* Fe3CoB8 (space group Pm): r2SCAN net spin moment 0.08 μB per atom
* Mo5O14Cl2 (space group Cm, no. 8): r2SCAN volume per atom 15.5 Å³/atom
* Cu2TiO3 (space group C2/m, no. 12): HSE06 formation enthalpy -1.81 eV per atom
* ordered Cs0.5Na0.5BaI2 (space group P21/c, no. 14): r2SCAN+rVV10 ρ_calc 4.41 g/cm³, decomposition energy ΔEd (compound minus competing phases) 58 meV atom⁻¹, cohesive energy 3.09 eV per atom
* SrIr2Sn2 (space group P4/nmm, no. 129): r2SCAN compression modulus 116 GPa
* FeRh5 (space group P-3m1, no. 164): r2SCAN formation enthalpy -0.02 eV per atom
* LiCo3O5 (space group Cmcm, no. 63): r2SCAN+U ρ_calc 5.14 g/cm³, decomposition energy ΔEd (compound minus competing phases) 173 meV atom⁻¹
* Rh2IrPt6B (space group R3m, no. 160): r2SCAN formation enthalpy -0.08 eV per atom
* Cu3O4 (space group Pm-3n, no. 223): r2SCAN net spin moment 0.00 μB per atom
* CdS2O7 (space group C2, no. 5): r2SCAN ion-clamped dielectric constant (r²SCAN) 2.50
* AuAlS2 (space group P3m1, no. 156): HSE06 volume per atom 18.1 Å³/atom
* Ca2ZnN2 (space group I4/mmm, no. 139): HSE06 calculated direct band gap 1.97 eV [lab value: smallest direct gap 1.9 eV (crystalline Ca2ZnN2, powder)]